DFT results

Q: What does DFT (PBEsol) give for YRu2Ge2 (I4/mmm)?
A: The volume is 17.3 Å³ per atom.
As measured, it has a volume of 17.56 Å³/atom (diffraction).

Q: What does DFT (PBEsol) give for tetragonal YC2 (I4/mmm) (-3% uniaxial strain along [001], other dimensions held)?
A: The resistivity times mean free path, ρλ (in the basal plane) is 11.81 10⁻¹⁶ Ω m², the resistivity times mean free path, ρλ (along c) is 7.754 10⁻¹⁶ Ω m², the energy relative to the unstrained cell is 21.28 meV/atom and the uniaxial stress, positive in tension is -18.11 GPa.

Task: estimate the DFT (PBEsol) result for AgLa (Pm-3m).
Answer: density 7.748 g/cm³, mean distance to the nearest neighbour 3.251 Å, lattice constant a 3.754 Å and mean distance from the Ag site to its 8 nearest neighbours 3.251 Å
In experiments on AgLa (Pm-3m), a = 3.79 Å (CsCl type).

Q: What does DFT (PBEsol) give for Mg3Be (P6_3/mmc)?
A: The bulk modulus is 49 GPa.

Q: What does revPBE give for WNb (Pm-3m)?
A: The density of states within about 0.2 eV of the Fermi level is 0.651 states/eV per atom.

Task: estimate the SevenNet-l3i5 (machine-learned potential) result for Ti2RuAl (P4/mmm).
Answer: volume 15.2 Å³ per atom

Q: What does GFN1-xTB (tight binding) give for cubic boron arsenide (uniaxially strained by +1.2% along [111])?
A: The lowest optical phonon at the zone centre (negative if imaginary) is 686.0 cm⁻¹.

Q: What does DFT (PBEsol) give for β1-Cu3Al (Fm-3m) (+2.4% biaxial strain in the (001) plane, other dimensions held)?
A: The density of states within about 0.2 eV of the Fermi level is 0.273 states/eV per atom, the mean Fermi velocity is 11.69 10⁵ m/s, the Drude plasma energy (mean over directions) is 8.976 eV, the Drude plasma energy (in the basal plane) is 8.985 eV, the Drude plasma energy (along c) is 8.958 eV and the resistivity times mean free path, ρλ (mean over directions) is 7.273 10⁻¹⁶ Ω m².

Q: What does r²SCAN+D3(BJ)-ATM give for SrB2 (strontium diboride) (P6/mmm)?
A: The formation energy is 0.09 eV per atom.

Q: What does HSEsol give for O3-NaScO2 (R-3m) (under 2 GPa pressure)?
A: The calculated band gap is 5.80 eV.

Q: What does DFT (PBEsol) give for Mg4RhAu3 (Im-3m)?
A: The density is 9.960 g/cm³, the mean distance to the nearest neighbour is 2.777 Å, the lattice constant a is 6.413 Å, the mean distance from Rh to its 8 nearest neighbours is 2.777 Å and the mean distance from Au to its 8 nearest neighbours is 2.777 Å.

Task: estimate the DFT (PBEsol) result for IrCuAl2 (P4/mmm).
Answer: resistivity at 300 K 11.6 μΩ cm

Q: What does revPBE give for AlB2-type titanium diboride (P6/mmm) (uniaxial ε_[1-100] = +2.4%, ε_⊥ = 0)?
A: The density of states within about 0.2 eV of the Fermi level is 0.125 states/eV per atom.

Task: estimate the DFT (PBEsol) result for B3 beryllium sulphide (uniaxially strained by +0.8% along [111]).
Answer: mean electron effective mass 0.36 electron masses

Task: estimate the DFT (PBEsol) result for NbMoCSi (P3m1) (at the lattice parameters of WMoCSi).
Answer: resistivity times mean free path, ρλ (in the basal plane) 11.15 10⁻¹⁶ Ω m² and resistivity times mean free path, ρλ (along c) 9.897 10⁻¹⁶ Ω m²

Q: What does DFT (PBE) give for marcasite-type ruthenium diantimonide?
A: The volume is 21.7 Å³ per atom.
As measured, it has a volume of 21.05 Å³/atom (diffraction).

Q: What does DFT (PBEsol) give for hexagonal WC (P-6m2) (+1% biaxial strain in the (0001) plane)?
A: The strain normal to the (0001) plane is -0.355 %.

Q: What does DFT (PBEsol) give for face-centered tetragonal indium ((001) biaxial strain, ε = +1%)?
A: The density of states within about 0.2 eV of the Fermi level is 0.453 states/eV per atom, the mean Fermi velocity is 15.01 10⁵ m/s, the Drude plasma energy (mean over directions) is 10.59 eV, the Drude plasma energy (in the basal plane) is 10.72 eV, the Drude plasma energy (along c) is 10.31 eV and the resistivity times mean free path, ρλ (mean over directions) is 7.082 10⁻¹⁶ Ω m².
Experimentally, unstrained In (I4/mmm) has a plasma energy of 10.9 eV (unrestricted Drude plus two-Lorentz fit).

Task: estimate the rev-vdW-DF2 result for zircon-type yttrium orthophosphate.
Answer: calculated smallest direct gap 6.034 eV
Experiment gives it a band gap of 8.1 eV.

Q: What does DFT (PBEsol) give for Ti2CuAg (P4/mmm)?
A: The density of states within about 0.2 eV of the Fermi level is 1.254 states/eV per atom, the Drude plasma energy (mean over directions) is 5.627 eV, the Drude plasma energy (in the basal plane) is 6.181 eV, the Drude plasma energy (along c) is 4.312 eV, the resistivity times mean free path, ρλ (mean over directions) is 6.441 10⁻¹⁶ Ω m² and the resistivity times mean free path, ρλ (in the basal plane) is 5.313 10⁻¹⁶ Ω m².

Task: estimate the DFT (PBE) result for zinc-blende ZnSe (F-43m) ((111) biaxial strain, ε = -2%).
Answer: energy relative to the unstrained cell 7.314 meV/atom and mean in-plane stress, positive in tension -2.515 GPa

Task: estimate the DFT (PBEsol) result for ordered PbTe0.25S0.75 (Pm-3m).
Answer: shear modulus (Hill average) 30.08 GPa, Young's modulus (Hill average) 76.54 GPa, Poisson's ratio (Hill average) 0.272, longitudinal speed of sound in a polycrystal 3.492 km/s, transverse speed of sound in a polycrystal 1.953 km/s and elastic Debye temperature 213.9 K

Q: What does rev-vdW-DF2 give for B2 TiOs (Pm-3m)?
A: The volume is 14.6 Å³ per atom.
Measurements on it find a volume of 14.61 Å³/atom (diffraction).

Task: estimate the DFT (PBEsol) result for purple plague (AuAl2) (+1.6% equibiaxial strain in (110), other strain components zero).
Answer: lowest optical phonon at the zone centre (negative if imaginary) 211.4 cm⁻¹, electron-phonon coupling constant λ 0.346 and electrons' mean free path at 300 K 17.75 nm